We ran PET-OMAD-S (machine-learned potential) on cubic aluminum arsenide and found that its Poisson's ratio (Hill) is 0.270, its longitudinal wave velocity of the polycrystalline aggregate is 5.613 km/s, its shear sound speed (polycrystalline) is 3.152 km/s and its elastic Debye temperature θD is 367.8 K. Measurements on it find a Poisson's ratio of 0.27, a longitudinal speed of sound of 5.7 km/s (approximate, derived from GaAs/AlAs superlattice line frequencies with elastic model, along growth axis, Raman folded acoustic phonons) and a Debye temperature of 417 K (cubic, 300 K). When tetragonal BeZnS₂ (P4̄m2) (+0.5% uniaxial deformation along [100]) is calculated with DFT (PBEsol), the Poisson's ratio (Hill) is 0.274, the longitudinal wave velocity of the polycrystalline aggregate is 6.564 km/s, the shear sound speed (polycrystalline) is 3.663 km/s and the elastic Debye temperature θD is 476.1 K. We ran DFT (PBEsol) on fluorite CdF2 (Fm-3m) and found that its Poisson's ratio (Hill) is 0.368, its longitudinal wave velocity of the polycrystalline aggregate is 4.888 km/s, its shear sound speed (polycrystalline) is 2.233 km/s and its elastic Debye temperature θD is 317.9 K. Experiment gives it a Poisson's ratio of 0.358 (fluorite, 295 K, Hill average of single-crystal constants, ultrasonic pulse), a longitudinal speed of sound of 4.838 km/s (fluorite, 295 K, Hill average of single-crystal constants, ultrasonic pulse), a transverse speed of sound of 2.26 km/s (fluorite, 295 K, Hill average of single-crystal constants, ultrasonic pulse) and a Debye temperature of 322.7 K (fluorite, 295 K, from elastic constants, Hill average of single-crystal constants, ultrasonic pulse). We ran DFT-LDA on c-boron nitride and found that its Poisson's ratio (Hill) is 0.124, its Vickers hardness HV from an empirical formula is 60.73 GPa, its longitudinal wave velocity of the polycrystalline aggregate is 16.18 km/s, its shear sound speed (polycrystalline) is 10.60 km/s and its elastic Debye temperature θD is 1929 K. In the lab, it shows a Poisson's ratio of 0.12 (cubic, polycrystal, 298 K), a Vickers hardness of 45 GPa (cubic, 298 K), a longitudinal speed of sound of 16000 m/s (zinc blende, orientational average, inelastic X-ray scattering), a transverse speed of sound of 10780 m/s, or 10.78 km/s (zinc blende, average calculated from measured elastic moduli) and a Debye temperature of 1860 K (calorimetric, T→0 limit from published cryogenic heat capacities). When rock salt barium sulfide (Fm3̄m) (P = 4 GPa) is calculated with DFT (PBEsol), the Poisson's ratio (Hill) is 0.301, the longitudinal wave velocity of the polycrystalline aggregate is 4.657 km/s, the shear sound speed (polycrystalline) is 2.484 km/s and the elastic Debye temperature θD is 267.0 K. When rock salt zinc oxide (Fm3̄m) is calculated with DFT (PBE), the Poisson's ratio (Hill) is 0.336, the longitudinal wave velocity of the polycrystalline aggregate is 6.117 km/s, the shear sound speed (polycrystalline) is 3.038 km/s and the elastic Debye temperature θD is 468.5 K. When ZnO (P63mc) is measured, the transverse speed of sound is 2.84 km/s (293 K). When ZnO (hexagonal, point group 6mm, P63mc) is measured, the longitudinal speed of sound is 6400 m/s (single crystal, extensional mode). When ZnO (wurtzite, P63mc) is measured, the Debye temperature is 416 K (extrapolated to 0 K). When ZnO (zincite, P63mc) is measured, the Poisson's ratio is 0.357 (polycrystal, 298 K, 99% dense, ultrasonic interferometry). When cubic InB₃N₄ (P4̄3m) is calculated with DFT (PBEsol), the Poisson's ratio (Hill) is 0.271, the Vickers hardness HV from an empirical formula is 22.69 GPa, the longitudinal wave velocity of the polycrystalline aggregate is 9.499 km/s, the shear sound speed (polycrystalline) is 5.326 km/s and the elastic Debye temperature θD is 883.7 K. When rock salt potassium bromide (Fm3̄m) is calculated with DFT (PBEsol), the Poisson's ratio (Hill) is 0.276, the longitudinal wave velocity of the polycrystalline aggregate is 3.066 km/s, the shear sound speed (polycrystalline) is 1.706 km/s and the elastic Debye temperature θD is 172.5 K. In experiments on KBr (Fm-3m), the Poisson's ratio is 0.272 (rock salt, 293 K, Hill average of single-crystal constants, resonance), the longitudinal speed of sound is 3.08 km/s (298 K), the transverse speed of sound is 1.7 km/s (at 298 K) and the Debye temperature is 177 K (rock salt). When antifluorite potassium sulfide is calculated with DFT (PBEsol), the Poisson's ratio (Hill) is 0.285, the longitudinal wave velocity of the polycrystalline aggregate is 4.248 km/s, the shear sound speed (polycrystalline) is 2.328 km/s and the elastic Debye temperature θD is 240.9 K. We ran DFT (PBEsol) on NaCl-type cesium fluoride and found that its Poisson's ratio (Hill) is 0.316, its longitudinal wave velocity of the polycrystalline aggregate is 2.919 km/s, its shear sound speed (polycrystalline) is 1.514 km/s and its elastic Debye temperature θD is 169.4 K. Experiment gives it a Poisson's ratio of 0.323 (NaCl structure, polycrystal, 298 K, Voigt-Reuss-Hill average of single-crystal constants, from single-crystal elastic constants) and a Debye temperature of 245 K. When zinc blende beryllium selenide (P = 5 GPa) is calculated with DFT (PBEsol), the Poisson's ratio (Hill) is 0.257, the longitudinal wave velocity of the polycrystalline aggregate is 6.191 km/s, the shear sound speed (polycrystalline) is 3.541 km/s and the elastic Debye temperature θD is 465.4 K. We ran r2SCAN meta-GGA on cubic La₃ScN (Pm3̄m) and found that its Poisson's ratio (Hill) is 0.269, its longitudinal wave velocity of the polycrystalline aggregate is 4.184 km/s, its shear sound speed (polycrystalline) is 2.353 km/s and its elastic Debye temperature θD is 257.2 K. When cubic Laves phase ScAl₂ is calculated with DFT (PBEsol), the Poisson's ratio (Hill) is 0.186, the longitudinal wave velocity of the polycrystalline aggregate is 7.875 km/s, the shear sound speed (polycrystalline) is 4.890 km/s and the elastic Debye temperature θD is 614.8 K. When cubic copper (Cu) (Fm3̄m) is calculated with DFT (PBEsol), the Poisson's ratio (Hill) is 0.340, the longitudinal wave velocity of the polycrystalline aggregate is 5.118 km/s, the shear sound speed (polycrystalline) is 2.520 km/s and the elastic Debye temperature θD is 374.8 K. In the lab, it shows a Poisson's ratio of 0.34 (isotropic), a longitudinal speed of sound of 4660 m/s (sheet, grade M-1, acoustic wave velocities), a transverse speed of sound of 2320 m/s, or 2.32 km/s (A1 (fcc)) and a Debye temperature of 310 K (fcc, X-ray diffraction). We ran DFT (PBEsol) on antifluorite potassium telluride and found that its Poisson's ratio (Hill) is 0.296, its longitudinal wave velocity of the polycrystalline aggregate is 3.041 km/s, its shear sound speed (polycrystalline) is 1.636 km/s and its elastic Debye temperature θD is 154.4 K. When B2 cesium chloride is calculated with AM05, the Poisson's ratio (Hill) is 0.265, the longitudinal wave velocity of the polycrystalline aggregate is 2.741 km/s, the shear sound speed (polycrystalline) is 1.550 km/s and the elastic Debye temperature θD is 156.5 K. Experimentally, it has a Poisson's ratio of 0.264 (isotropic value compiled from measured elastic data), a longitudinal speed of sound of 2.839 km/s (CsCl structure, polycrystal, derived from elastic constants and density, VRH average), a transverse speed of sound of 1.594 km/s (CsCl type, 286 K, Hill average from single-crystal constants, ultrasonic pulse) and a Debye temperature of 159 K (from elastic constants). We ran DFT (PBEsol) on cubic BAs (F-43m) and found that its Poisson's ratio (Hill) is 0.152, its longitudinal wave velocity of the polycrystalline aggregate is 7.721 km/s, its shear sound speed (polycrystalline) is 4.947 km/s and its elastic Debye temperature θD is 677.3 K. Experimentally, it has a Poisson's ratio of 0.22 (cubic) and a Debye temperature of 668 K (single crystal, calorimetric, low-temperature heat capacity). We ran DFT (PBE) on cubic carbon (C) (Fd3̄m) (P = 3 GPa) and found that its Poisson's ratio (Hill) is 0.075, its longitudinal wave velocity of the polycrystalline aggregate is 18.02 km/s, its shear sound speed (polycrystalline) is 12.21 km/s and its elastic Debye temperature θD is 2227 K. In experiments on C (cubic, Fd-3m) at ambient pressure, the transverse speed of sound is 12.31 km/s (298 K, quasi-isotropic). In experiments on C (diamond, Fd-3m) at ambient pressure, the Poisson's ratio is 0.068 (isotropic-solid value), the longitudinal speed of sound is 18 km/s (293 K) and the Debye temperature is 2230 K (low-temperature value). We ran DFT (PBEsol) on antifluorite lithium sulfide (Fm3̄m) and found that its Poisson's ratio (Hill) is 0.188, its longitudinal wave velocity of the polycrystalline aggregate is 7.205 km/s, its shear sound speed (polycrystalline) is 4.468 km/s and its elastic Debye temperature θD is 593.9 K. When CsCl-type IrAl is calculated with RPBE, the Poisson's ratio (Hill) is 0.322, the longitudinal wave velocity of the polycrystalline aggregate is 5.164 km/s, the shear sound speed (polycrystalline) is 2.647 km/s and the elastic Debye temperature θD is 367.3 K. We ran DFT (PBEsol) on B1 magnesium oxide ((111) plane strained biaxially by -3.6%) and found that its Poisson's ratio (Hill) is 0.205, its longitudinal wave velocity of the polycrystalline aggregate is 10.22 km/s, its shear sound speed (polycrystalline) is 6.228 km/s and its elastic Debye temperature θD is 991.4 K. Experiment gives unstrained MgO (Fm-3m) a Poisson's ratio of 0.18 (298 K), a longitudinal speed of sound of 9.71 km/s (Voigt-Reuss-Hill average of measured elastic constants), a transverse speed of sound of 6.041 km/s and a Debye temperature of 942 K (from elastic constants, from Voigt-Reuss-Hill speeds of measured elastic constants). We ran DFT-LDA on CsCl-type SiRu and found that its Poisson's ratio (Hill) is 0.315, its longitudinal wave velocity of the polycrystalline aggregate is 7.125 km/s, its shear sound speed (polycrystalline) is 3.704 km/s and its elastic Debye temperature θD is 536.6 K. When WMoNSi (Pmm2) is calculated with DFT (PBEsol), the Poisson's ratio (Hill) is 0.336, the longitudinal wave velocity of the polycrystalline aggregate is 6.159 km/s, the shear sound speed (polycrystalline) is 3.062 km/s and the elastic Debye temperature θD is 439.7 K. We ran DFT (PBEsol) on antifluorite potassium selenide and found that its Poisson's ratio (Hill) is 0.290, its longitudinal wave velocity of the polycrystalline aggregate is 3.530 km/s, its shear sound speed (polycrystalline) is 1.921 km/s and its elastic Debye temperature θD is 192.5 K. When zinc blende aluminum phosphide is calculated with DFT (PBE), the Poisson's ratio (Hill) is 0.260, the longitudinal wave velocity of the polycrystalline aggregate is 7.942 km/s, the shear sound speed (polycrystalline) is 4.525 km/s and the elastic Debye temperature θD is 543.9 K. Experiment gives it a Debye temperature of 687 K (300 K). When ZnSiN2 (P3m1) (+2% biaxial strain in the (10-10) plane) is calculated with DFT (PBEsol), the Poisson's ratio (Hill) is 0.252, the longitudinal wave velocity of the polycrystalline aggregate is 7.736 km/s, the shear sound speed (polycrystalline) is 4.456 km/s and the elastic Debye temperature θD is 668.4 K. When cubic sodium sulfide is calculated with DFT (PBE), the Poisson's ratio (Hill) is 0.236, the longitudinal wave velocity of the polycrystalline aggregate is 5.339 km/s, the shear sound speed (polycrystalline) is 3.138 km/s and the elastic Debye temperature θD is 360.5 K. We ran DFT (PBEsol) on zinc blende indium phosphide (F4̄3m) (+3% uniaxial deformation along [001]) and found that its Poisson's ratio (Hill) is 0.286, its longitudinal wave velocity of the polycrystalline aggregate is 4.750 km/s, its shear sound speed (polycrystalline) is 2.600 km/s and its elastic Debye temperature θD is 293.1 K. In the lab, unstrained InP (F-43m) shows a Poisson's ratio of 0.292 (isotropic average of measured elastic constants) and a longitudinal speed of sound of 5.16 km/s. In the lab, unstrained InP (zincblende, F-43m) shows a transverse speed of sound of 3.1 km/s (300 K) and a Debye temperature of 321 K (300 K). When cubic zinc sulfide (P = 7.5 GPa) is calculated with DFT (PBEsol), the Poisson's ratio (Hill) is 0.365, the longitudinal wave velocity of the polycrystalline aggregate is 5.817 km/s, the shear sound speed (polycrystalline) is 2.678 km/s and the elastic Debye temperature θD is 344.2 K. When ZnS (cubic, F-43m) at ambient pressure is measured, the Debye temperature is 330 K. When ZnS (sphalerite, F-43m) at ambient pressure is measured, the Poisson's ratio is 0.29 (CVD material), the longitudinal speed of sound is 5.38 km/s (isotropic polycrystalline average) and the transverse speed of sound is 2.56 km/s. We ran PET-OMAD-S (machine-learned potential) on rock salt potassium chloride (Fm3̄m) and found that its Poisson's ratio (Hill) is 0.268, its longitudinal wave velocity of the polycrystalline aggregate is 3.900 km/s, its shear sound speed (polycrystalline) is 2.194 km/s and its elastic Debye temperature θD is 232.9 K. Measurements on it find a Poisson's ratio of 0.27 (sylvite, isotropic polycrystal average), a longitudinal speed of sound of 3.946 km/s (rock salt, 298 K, Hill average from single-crystal elastic constants, ultrasonic pulse), a transverse speed of sound of 2.18 km/s (sylvite, isotropic polycrystalline average) and a Debye temperature of 235 K (calorimetric, limit T to 0 K). We ran DFT (PBE) on W (Im-3m) and found that its Poisson's ratio (Hill) is 0.300, its longitudinal wave velocity of the polycrystalline aggregate is 5.142 km/s, its shear sound speed (polycrystalline) is 2.748 km/s and its elastic Debye temperature θD is 363.1 K. In experiments on it, the Poisson's ratio is 0.28 (bcc), the longitudinal speed of sound is 5410 m/s (polycrystal, drawn), the transverse speed of sound is 2887 m/s (293 K) and the Debye temperature is 310 K (bcc, mean value). We ran DFT (PBEsol) on cubic KTaS₃ (Pm3̄m) and found that its Poisson's ratio (Hill) is 0.281, its longitudinal wave velocity of the polycrystalline aggregate is 5.638 km/s, its shear sound speed (polycrystalline) is 3.114 km/s and its elastic Debye temperature θD is 367.2 K.